Calculated properties

Q: What does r2SCAN meta-GGA give for B2 AlPd (No. 221) (uniaxially strained by +0.5% along [111])?
A: The lattice parameter along the a axis is 3.054 angstrom, the ρ_calc is 7.777 g/cc, the mean nearest-neighbour distance is 2.641 angstrom, the minimum first-shell distance around Al is 2.641 angstrom, the maximum distance from Al to its first-shell neighbors is 2.656 angstrom and the mean transverse normal strain is -0.132 %.
Measurements on unstrained AlPd (CsCl type, Pm-3m) find a = 3.049 Å (phase stable above 1128 K). Measurements on unstrained AlPd (cubic, Pm-3m) find a density of 7.812 g/cm³ (phase stable above 1128 K, X-ray).

Q: What does vdW-DF give for Zn3Ge (Immm)?
A: The electronic density of states near the Fermi level (within about 0.4 eV) is 0.285 states/eV per atom.

Q: What does DFT (PBEsol) give for InZnBa (No. 12)?
A: The theoretical VBM–CBM gap is 0.0 eV.

Task: estimate the r2SCAN+D3(BJ) result for Mg4Te2I3Br (Cm).
Answer: ⟨dNN⟩ (Te site, 6-fold coordination) 2.944 angstrom

Task: estimate the DFT (PBEsol) result for Rh3In4 (R-3m).
Answer: electronic density of states near the Fermi level (within about 0.2 eV) 0.503 states/eV per atom

Q: What does DFT-LDA give for IrSr2 (No. 140) (remark: without LO-TO splitting)?
A: The ω_max(Γ) is 146 1/cm.

Task: estimate the SOGGA11 result for L12 TiCo3 (Pm-3m) (+0.8% uniaxial strain along [111]).
Answer: volume 12 Å3/atom
As measured, unstrained TiCo3 (Pm-3m) has a volume of 11.38 Å³/atom (diffraction).

Q: What does DFT-LDA give for CoIr2Nb (No. 63)?
A: The electronic density of states near the Fermi level (within about 0.2 eV) is 0.563 states/eV per atom.

Q: What does DFT (PBEsol) give for Mn3Ta5 (No. 123) (uniaxially strained by +0.75% along [001])?
A: The electronic density of states near the Fermi level (within about 0.2 eV) is 0.370 states/eV per atom, the strain-induced change in total energy is 0.728 meV/atom and the uniaxial tensile stress (negative in compression) is 2.146 GPa.

Q: What does vdW-DF2 give for Bi6NbO12 (No. 148)?
A: The volume is 17 Å3/atom.

Q: What does DFT (PBEsol) give for Mn4Se2STe (I-42m) (on the lattice of Zn4Se2STe)?
A: The electronic density of states near the Fermi level (within about 0.2 eV) is 0.749 states/eV per atom, the spin polarization around the Fermi energy is -24.65 % and the largest single-site spin moment (m_max) is 4.023 μ_B.

Task: estimate the WC result for Fe2Ca3O5Br2 (No. 139) (keeping the Ca3Fe2O5Cl2 lattice).
Answer: theoretical VBM–CBM gap 0.0 eV

Q: What does HSEsol give for orthorhombic SnWO4 (+3% [001]/[100] shear strain)?
A: The theoretical minimum direct band gap is 2.220 eV.
As measured, unstrained SnWO4 (β, P213) has an optical gap of 2.91 eV (powder, microcubes).

Task: estimate the DFT (PBEsol) result for GaCu2AgTe4 (No. 121) ((001) biaxial strain, ε = +1%).
Answer: electronic density of states near the Fermi level (within about 0.2 eV) 0.571 states/eV per atom, strain-induced change in total energy 0.596 meV/atom and average in-plane normal stress (+ tensile, − compressive) 0.459 GPa

Task: estimate the BEEF-vdW result for SiSn (I-4) (-0.8% biaxial strain in the (001) plane).
Answer: harmonic mean of the directional hole effective masses 0.076 m_e, strain-induced change in total energy 1.115 meV/atom and average in-plane normal stress (+ tensile, − compressive) -0.801 GPa

Q: What does r2SCAN meta-GGA give for BiSn2Pd8 (No. 12)?
A: The formation energy from the elements is -0.4 eV atom⁻¹.

Q: What does MACE-MPA-0 (machine-learned potential) give for In3Rh2Ru (No. 123)?
A: The lowest optical-branch frequency at the BZ center (negative for an imaginary mode) is 81.37 1/cm.

Task: estimate the OFR2 result for Ni3PtNb2 (No. 25) (remark: doubtful: it includes the strain energy of another functional's geometry).
Answer: formation energy from the elements -0.4 eV atom⁻¹

Task: estimate the MACE-MPA-0 (machine-learned potential) result for FeMoV6 (No. 200).
Answer: bulk modulus B 154 GPa

Task: estimate the optPBE-vdW result for Al2Cu6CoPt3 (No. 8).
Answer: electronic density of states near the Fermi level (within about 0.4 eV) 0.497 states/eV per atom, spin polarization around the Fermi energy -40.75 % and largest single-site spin moment (m_max) 1.475 μ_B

Task: estimate the PBEsol+DMFT result for ordered Zr0.5Ti0.5Se2 (No. 10) ((001) biaxial strain, ε = -3%).
Answer: largest long-lived d-shell local moment in the paramagnetic state 0.050 μ_B, highest instantaneous on-site magnetic moment of the d electrons 1.468 μ_B and quasiparticle mass renormalization 1.054

Task: estimate the DFT (PBEsol) result for TaMn2Ga (P4/mmm).
Answer: theoretical VBM–CBM gap 0.0 eV

Q: What does HSE06 hybrid DFT give for CaCrRh2 (P4/mmm) (at 9 GPa)?
A: The electronic density of states near the Fermi level (within about 0.2 eV) is 0.449 states/eV per atom, the spin polarization around the Fermi energy is 34.32 % and the largest single-site spin moment (m_max) is 2.950 μ_B.

Q: What does LDA+U give for CrCoCu2O4 (No. 164) (120° spiral spin structure)?
A: The total magnetic moment per atom is 0.0 Bohr magnetons per atom.

Q: What does r2SCAN meta-GGA give for PdNiSrSi (No. 186)?
A: The ρ_calc is 5.884 g/cc, the mean nearest-neighbour distance is 2.593 angstrom, the lattice parameter along the a axis is 4.142 angstrom, the c is 10.67 angstrom and the closest interatomic contact involving palladium is 2.456 angstrom.

Task: estimate the r2SCAN meta-GGA result for alpha-NbO2 ((001) biaxial strain, ε = -0.5%) (remark: without LO-TO splitting).
Answer: ω_max(Γ) 781 1/cm

Q: What does r2SCAN meta-GGA give for Cr2Ti2HfN5 (No. 160) (-3.6% (10-10) biaxial strain, out-of-plane dimension fixed) (remark: doubtful)?
A: The strain-induced change in total energy is 55.95 meV/atom.

Task: estimate the PET-MAD-S 1.6+D3(BJ) (machine-learned potential) result for C4H8N3O4As (P1) (at 2 GPa).
Answer: volume 9 Å3/atom

Task: estimate the HSE06 hybrid DFT result for SnZn4Se5 (I4/mmm).
Answer: electronic density of states near the Fermi level (within about 0.2 eV) 0.135 states/eV per atom

Task: estimate the HSE06 hybrid DFT result for Bi2FeNaO6 (No. 146).
Answer: formation energy from the elements -1.3 eV atom⁻¹

Task: estimate the rev-vdW-DF2 result for ordered InSe0.5S0.5 (No. 187) (remark: without LO-TO splitting).
Answer: ω_max(Γ) 269 1/cm

Task: estimate the r2SCAN meta-GGA result for Li2Si3O7 (No. 57) (uniaxially strained by -1.6% along [100]).
Answer: strain-induced change in total energy 0.857 meV/atom and uniaxial tensile stress (negative in compression) -1.433 GPa